formula	space group	case	theory	volume [Å³ per atom]	measured
CuIr	P-6m2, hexagonal	-	PBEsol	13.0	-
VCo3CaO8	R-3m, rhombohedral	-	PBE+U	11.8	-
half-Heusler NiLuSb	F-43m, cubic	-	MACE-MPA-0 (machine-learned potential)	20.4	volume = 20.04 Å³/atom (diffraction)
Sn3N4 (tin(IV) nitride)	I-43d, cubic	-	PBEsol	14.6	-
chlorargyrite (silver(I) chloride)	-	starting from the P21/m structure	PBE	22.0	volume = 21.33 Å³/atom (diffraction)
TlCsBrF2	Imm2, orthorhombic	-	PBEsol	26.2	-
VIrSi2	Pmc21	-	PET-MAD-S 1.6 (machine-learned potential)	13.3	-
MoWO6	Cmm2, orthorhombic	pressurized to 6 GPa	PET-OMAD-S (machine-learned potential)	13.5	-